Mn3 Pt1 (Pm-3m, #221) by optB88-vdW => net magnetic moment μ 0.38 μB per atom
MnTiF6 (Fm-3m), +2% uniaxial strain along [111] by DFT (r2SCAN) => net magnetic moment μ 0.62 μB per atom
Al1 Co1 Nb1 Ni1 (F-43m, #216), at p = 1.5 GPa by mBEEF => net magnetic moment μ 0.41 μB per atom
Mo1 Se2 Te2 V1 (P-6m2, #187) by rVV10 => net magnetic moment μ 0.16 μB per atom
SrVF6 (R-3m), on the lattice of BaVF6 by WC => net magnetic moment μ 0.12 μB per atom
Fe1 Ga1 (Pm-3m, #221), fixed FeAl cell by mTASK => net magnetic moment μ 1.20 μB per atom
CsCl-type MnRh, under biaxial strain of +1.6% in the (110) plane by DFT (PBEsol) => net magnetic moment μ 2.03 μB per atom
Al1 Fe1 Ni1 Ta1 (I-4m2, #119) by DFT (PBEsol) => net magnetic moment μ 0.23 μB per atom
Al1 Co1 Mn1 Ru1 (F-43m, #216) by DFT (LDA) => net magnetic moment μ 0.76 μB per atom
Fe2NiGa inverse Heusler alloy, fixed Fe2NiSi cell by DFT (PBEsol) => net magnetic moment μ 1.17 μB per atom; vs experiment: unstrained Fe2NiGa (inverse Heusler, Hg2CuTi type, F-43m): saturation moment per atom = 1.222 μB (SQUID magnetometry)
Nb1 Ti2 (Fd-3m, #227) by PBEsol+SOC => net magnetic moment μ 0.50 μB per atom
Fe1 Ni10 Pt1 (C2/m, #12), -0.8% [010] uniaxial strain by DFT (PBEsol) => net magnetic moment μ 0.79 μB per atom
ilmenite-type MnNiO3 (R-3), -3% biaxial strain in the (0001) plane by vdW-DF-cx => net magnetic moment μ 0.20 μB per atom; vs experiment: unstrained MnNiO3 (ilmenite, R-3): saturation moment per atom = 0.14 μB (approximate, per formula unit)
gamma′-Ni4N, under biaxial strain of -0.8% in the (001) plane by DFT (r2SCAN) => net magnetic moment μ 0.38 μB per atom
Cl2 F2 K1 Ti1 (P4/mmm, #123) by MS-PBEl => net magnetic moment μ 0.17 μB per atom
Zr3FeRh2 (P4/mmm) by DFT (r2SCAN) => net magnetic moment μ 0.20 μB per atom